r²SCAN gives Y₃Co₇Ni₂ (space group R3̄m) (remark: doubtful) a heat of formation of -0.16 eV atom⁻¹.
r²SCAN gives PtIrNi₂Al₄ (space group Amm2) a heat of formation of -0.85 eV atom⁻¹.
GGA-PBEsol gives LaYSbBi (space group R3m) a heat of formation of -1.12 eV atom⁻¹.
Experiment gives HgS (phase not stated) a formation enthalpy of -58.2 kJ/mol (298 K). GGA-PBEsol predicts that HgS (space group R3m) has a heat of formation of -0.17 eV atom⁻¹.
GGA-PBEsol gives Sc₄PdCo₃ (space group R3̄m) a heat of formation of -0.48 eV atom⁻¹.
optB88-vdW gives B₂NAs (space group P3m1) (remark: doubtful: it includes the strain energy of another functional's geometry) a heat of formation of 0.29 eV atom⁻¹.
r2SCAN+D3(BJ) predicts that C₇H₃F₂Sb (space group P2₁/m) has a heat of formation of -0.15 eV atom⁻¹.
In the lab, PtAl2 (Fm-3m) shows a formation enthalpy of -252 kJ/mol, or -0.8706 eV/atom (quoted from the de Boer and Pretorius compilations). SCAN+rVV10 predicts that fluorite-type PtAl₂ has a heat of formation of -1.16 eV atom⁻¹.
rev-vdW-DF2 gives Nb₂ZrSeTe₅ (space group P3m1) a heat of formation of -0.62 eV atom⁻¹.
HSE predicts that Rb₂SiH₅F (space group I4mm) has a heat of formation of -0.73 eV atom⁻¹.
r²SCAN gives Sn₄GeSi₇ (space group P3m1) a heat of formation of 0.18 eV atom⁻¹.
LDA gives Pb₄SiC₃ (space group P6̄m2) (remark: doubtful: it includes the strain energy of another functional's geometry) a heat of formation of 1.86 eV atom⁻¹.